Calculated properties

- δ′-niobium nitride, -0.5% (0001) biaxial strain: PET-OMat-S (machine-learned potential) lowest q = 0 optical phonon frequency ν_opt (minus sign if imaginary) 188.8 cm^-1
- Ga2SeTe2 (space group R-3m): LDA (VWN) average DOS within approximately ±0.2 eV of the Fermi level 0.410 states/eV per atom
- hafnium oxide (space group #12), lattice parameters set to TiO₂ values: DFT (LDA) calculated VBM–CBM gap 4.46 eV [observed: unstrained HfO2 (phase not stated): band gap 5.9 eV]
- sulfur (space group #152): PBEsol+D3 (remark: without LO-TO splitting) ω_max(Γ) 423 cm^-1 [observed: S (orthorhombic S8, Fddd): highest zone-centre phonon 470 cm⁻¹ (powder, Raman)]
- chalcopyrite lithium indium telluride (space group #122): DFT (r2SCAN) hole eff. mass (directional harmonic avg.) 0.390 m₀
- InSc₂BN₄ (space group #8): DFT (PBEsol) (remark: doubtful) average electronic part of the relative permittivity 8.195, n∞ (orientational average) 2.863
- MoSiC₂ (space group #115): DFT (PBE) volume 11.9 Å³ per atom
- KBa4V3O12 (space group Im-3m): PBE+U lattice parameter a 8.267 angstrom
- Li₂SbBiO₆ (space group #146): r²SCAN+rVV10 (remark: doubtful) hole eff. mass (directional harmonic avg.) 4.244 m₀
- In4As3P (space group P-43m): MACE-MPA-0+D3(BJ) (machine-learned potential) Vickers hardness HV from an empirical formula 3.355 GPa, aggregate compressional wave velocity VP 4.150 km s⁻¹, aggregate shear-wave velocity VS 2.046 km s⁻¹, ΘD (elastic) 225.3 K
- GeSi4C5 (space group R3m): DFT (PBE) lattice parameter a 3.126 angstrom, c-axis length 38.41 angstrom, density 3.756 g/cm3, average nearest-neighbor distance 1.904 angstrom
- tantalum molybdenum carbide TaMoC₂ (space group #25): SevenNet-l3i5 (machine-learned potential) K0 233 GPa
- aluminum indium nitride AlInN₂ (space group #156): DFT (PBE) volume 13.3 Å³ per atom
- WVS₂Te₂ (space group #156), +3% (0001) biaxial strain: PBE+D3(BJ) DOS(EF) 0.376 states/eV per atom, DOS spin polarization near EF -67.25 %, maximum local spin moment 0.664 μ_B, energy difference ΔE with respect to the unstrained lattice 20.84 meV per atom, mean in-plane stress σ∥ (positive = tensile) 5.412 GPa
- cubic BaTiO3 (space group Pm-3m): DFT (PBE) K0 161 GPa [observed: bulk modulus 200 GPa (cubic perovskite)]
- SbBN₂ (space group #12), -1.2% (100) biaxial strain: rVV10 lattice parameter a 16.19 angstrom, cell length b 2.820 angstrom, c-axis length 4.939 angstrom, density 4.800 g/cm3, average nearest-neighbor distance 1.618 angstrom, minimum first-shell coordination distance d_min of Sb 2.023 angstrom
- magnesium zinc oxide MgZn₇O₈ (space group #6), uniaxial [010] strain of +1.6%: DFT (LDA) hole eff. mass (directional harmonic avg.) 0.554 m₀
- KCuH₂O₂ (space group #6): DFT (PBEsol) average distance from the Cu site to its 9 nearest neighbors 2.252 angstrom
- zirconium silicon selenide (space group #129): DFT (PBEsol) K0 118 GPa [observed: bulk modulus 80 GPa (tetragonal P4/nmm, 298 K, Birch-Murnaghan fit, B0' = 16, high-pressure synchrotron XRD)]
- erbium hafnium carbide ErHfC₄ (space group #47): PET-OMat-S (machine-learned potential) volume 10.3 Å³ per atom
- aluminum scandium indium nitride Al₂ScInN₄ (space group #10), uniaxial [001] strain of +1.6%: DFT (PBEsol) (remark: doubtful) conduction-band effective mass 0.54 m₀
- Sr2HfTiO6 (space group Pmm2): DFT (r2SCAN) lattice parameter a 4.026 angstrom, cell length b 7.971 angstrom, c-axis length 4.057 angstrom, density 6.346 g/cm3, average nearest-neighbor distance 2.103 angstrom, minimum first-shell coordination distance d_min of Sr 2.713 angstrom
- SnGeSe₂ (space group #166): PET-MAD-S 1.6 (machine-learned potential) volume 24.9 Å³ per atom
- Y3LaO6 (space group R3): DFT (PBEsol) (remark: doubtful: it includes the strain energy of another functional's geometry) ΔHf -3.60 eV per atom
- tetragonal strontium stannate: MACE-MPA-0 (machine-learned potential) volume 13.7 Å³ per atom [observed: SrSnO3 (Pnma): volume 13.13 Å³/atom (diffraction)]
- CaH2O2, sheet: PW91 IP 4.98 eV
- strontium calcium tantalum oxide SrCaTa₂O₆ (space group #123): vdW-DF-cx average DOS within approximately ±0.2 eV of the Fermi level 0.235 states/eV per atom
- w-boron nitride (space group #186): GFN1-xTB (tight binding) Voigt–Reuss–Hill shear modulus 361.2 GPa, polycrystalline Young's modulus (Hill) 827.1 GPa, C11 905.1 GPa, C12 169.2 GPa, C13 76.55 GPa [observed: BN (hexagonal, P63/mmc): Young's modulus 84 GPa (ceramic); BN (zincblende, F-43m): shear modulus 399 GPa (single crystal, Brillouin scattering)]
- titanium nickel silicide TiNiSi (space group #216): PW91 calculated VBM–CBM gap 0.80 eV
- WSeS (space group P-6m2), -0.75% uniaxial strain along [11-20]: SevenNet-0+D3(BJ) (machine-learned potential) volume 18.8 Å³ per atom
- NaAgSe (space group P4/nmm): DFT (PBEsol) volume 21.2 Å³ per atom
- TaSiCSn (space group #25): DFT (LDA) (remark: doubtful) average DOS within approximately ±0.2 eV of the Fermi level 0.541 states/eV per atom